Computed values

According to DFT (PBEsol), Zr substituting for vanadium in SbSiV [P4/nmm, No. 129] (1 in 8) has a substitution energy of -0.36 eV. At the DFT (PBEsol) level, Fe substituting for Cr in CrAu6In [P4/mmm] (1 in 4) (remark: not the ground state) shows a density of states within about 0.4 eV of the Fermi level of 0.483 states/eV per atom, a spin polarisation near the Fermi level of -11.28 %, a net spin moment of the cell of 14.99 μB and a largest spin moment on one atom of 3.717 μB. According to r2SCAN+D3(BJ), an isolated sheet of CaS5Sn2 [Pmmn, No. 59] (2 layers) has a cleavage energy of 0.26 J/m2. According to DFT (LDA), a PdSrTe3Zr(010) slab [P21/m, No. 11] (8.2 Å film) has a calculated smallest direct gap of 0.629 eV. At the DFT (r2SCAN) level, the (100) surface of CaRuIrSi2 [I-4m2] (4.1 Å film) shows a surface energy of 2.04 J/m2. At the DFT (PBEsol) level, Si substituting for Sn (next to 2 Ge and 2 Sn) in ordered Sn0.4Ge0.6 [C2, No. 5] (1 in 12) shows a substitution energy of 0.21 eV. According to PBEsol+D3, AgAlO2 [I-42d, No. 122] has a volume of 12.4 Å³/atom. In experiments on AgAlO2 (P63/mmc), the volume is 11.09 Å³/atom (diffraction). At the mTASK level, an AsHgP(11-20) slab [R3m, No. 160] (10.2 Å film) shows a calculated smallest direct gap of 0.691 eV. According to MACE-MPA-0 (machine-learned potential), Pb5S3Te2 [R-3m] has a formation energy of -0.48 eV/atom. At the hybrid DFT (HSE06) level, NiPtSr6 [P312, No. 149] shows a formation energy of -0.28 eV/atom. According to DFT (PBEsol), the (11-20) surface of MnSe [P63/mmc] (7.5 Å film) (remark: not the ground state) has a magnetic moment of 2.00 μB/atom. At the DFT (r2SCAN) level, Ag2Cu3F8 [C2/m] shows a formation energy of -1.57 eV/atom. At the SOGGA level, a neutral vacancy on the Co sublattice (site 3 of 3) in AlCo6Ge [P4/mmm, No. 123] (32-atom cell) shows a density of states within about 0.4 eV of the Fermi level of 1.195 states/eV per atom, a spin polarisation near the Fermi level of -63.02 %, a net spin moment of the cell of 29.81 μB and a largest spin moment on one atom of 1.709 μB. According to hybrid DFT (HSE06), a (100) thin film of C2TaV (about 13 Å thick, with W for the outermost V) has a calculated band gap of 0.00 eV. At the DFT (r2SCAN) level, a neutral Sc vacancy (site 1 of 4) in Sc7Ga3N2 [Cmmm] (24-atom cell) shows a mean outward shift of the defect site's first shell of neighbours of 0.185 Å and a largest shift of a host atom of 0.185 Å. According to HSEsol, a Mo5V4(110) slab [I4/mmm, No. 139] (19.4 Å film) has a density of states within about 0.2 eV of the Fermi level of 0.565 states/eV per atom. According to DFT (PBEsol), ordered Ni3In0.5Al0.25Ga0.25 [I4/mmm, No. 139] has a density of states within about 0.4 eV of the Fermi level of 1.050 states/eV per atom, a spin polarisation near the Fermi level of -25.63 %, a largest spin moment on one atom of 0.322 μB and an energy of mixing from Ni6InGa and Ni6InAl in the P4/mmm structure of 0.772 meV/atom. According to rMS-RPBEl, Na substituting for Ti in CaO4Ti2 [Cmcm, No. 63] (12.5% Na) has a density of states within about 0.4 eV of the Fermi level of 0.282 states/eV per atom. At the HSEsol level, Zr substituting for Hf (next to 6 S) in a sheet of Hf2SnS5Se (1 in 6) shows a calculated widest gap near the Fermi level of 1.552 eV and a calculated gap between filled and empty levels of 1.552 eV. At the hybrid DFT (HSE06) level, the (101) surface of BaBe2N2 [I4/mcm] (4.7 Å film) shows an electron affinity of 0.95 eV. At the TASK level, Mn substituting for Ge in GeO8Zr3 [I-42m, No. 121] (1 in 4) shows a net spin moment of the cell of 3.018 μB and a largest spin moment on one atom of 3.026 μB. According to PET-OMAD-S (machine-learned potential), Ag2Au4Cd2Li [Cm, No. 8] has a formation energy of -0.21 eV/atom. At the hybrid DFT (HSE06) level, the (10-10) surface of MgZn2F6 [P-31m] (17.7 Å film) shows a calculated band gap of 6.73 eV. According to MVS, AlB2FeMn [C2/m, No. 12] has a density of states within about 0.4 eV of the Fermi level of 0.472 states/eV per atom, a spin polarisation near the Fermi level of -26.74 % and a largest spin moment on one atom of 2.219 μB. At the N12-SX level, a H6PtSr2(110) slab [Cmce, No. 64] (10.2 Å film) shows a calculated band gap of 2.82 eV. According to DFT (r2SCAN), neutral Ru on the Te site (3-fold site) in Ru3Te8 [R-3, No. 148] (33-atom cell) has a mean outward shift of the defect site's first shell of neighbours of -0.297 Å and a largest shift of a host atom of 0.432 Å. According to DFT (PBEsol), Au substituting for Ge in GeMgO3 ilmenite (1 in 14) has a net spin moment of the cell of 1 μB and a largest spin moment on one atom of 0.355 μB. According to hybrid DFT (HSE06), the (001) surface of clinopyroxene CaZnGe2O6 [C2/c] (5.2 Å film) has a mean distance to the nearest neighbour of 1.798 Å, a distance between the film's outermost nuclei of 4.704 Å and a shortest distance between two atoms of 1.690 Å. At the hybrid DFT (HSE06) level, Y2AuZn5 [P21/m] shows a density of states within about 0.4 eV of the Fermi level of 0.452 states/eV per atom. According to DFT (PBEsol), a neutral vacancy on the O sublattice (site 4 of 8) in GeMgNb2O8 [Cm, No. 8] (36-atom cell, from the pure elements) has a formation energy of 5.67 eV. At the DFT (r2SCAN) level, a (10-10) thin film of GeTi2 (about 12 Å thick, with W for the outermost Ti) shows a density of states within about 0.2 eV of the Fermi level of 0.656 states/eV per atom. According to DFT (PBEsol), an As2Fe4Sc(100) slab [P42/mnm, No. 136] (10.4 Å film) has a surface energy of 2.04 J/m2.